Calculated properties

Formula  Symmetry  System  lab value  Theory  Remark  Result
Sc2InGaO6  P-3m1, trigonal  -  -  SevenNet-0 (machine-learned potential)  -  elastic stiffness constant C44 54.08 GPa
NbV2W3  Cmmm, orthorhombic  -  -  LDA (VWN)  doubtful: the k-mesh, or the interpolation on it, may be too coarse  density of electronic states g(E) within roughly 0.2 eV on either side of the Fermi level 0.745 states/eV per atom
HfZrTiSiO8  P2  +1% biaxial strain in the (100) plane  -  DFT (PBE)  doubtful  me* 1.12 m0
NiSi2  P-3m1, trigonal  -  NiSi2 (Fm-3m): formation enthalpy -92.9 kJ/mol (298 K)  DFT (PBEsol)  -  enthalpy of formation -0.22 eV atom⁻¹
GeSiCSn  P3m1  -  -  rSCAN  -  density of electronic states g(E) within roughly 0.2 eV on either side of the Fermi level 0.041 states/eV per atom
AgO  P42/mmc, tetragonal  -  AgO (C2/c): volume 13.33 Å³/atom (diffraction)  DFT (r2SCAN)  -  atomic volume 14.5 Å³/atom
Mg2CeLa  Fm-3m, cubic  -  -  PET-OMat-S (machine-learned potential)  -  atomic volume 29.9 Å³/atom
Cr2CN  R-3m, rhombohedral  nonmagnetic calculation  -  DFT (LDA)  -  density of electronic states g(E) within roughly 0.4 eV on either side of the Fermi level 1.182 states/eV per atom; total energy with respect to the ferromagnetically initialized calculation 82.46 meV per Cr atom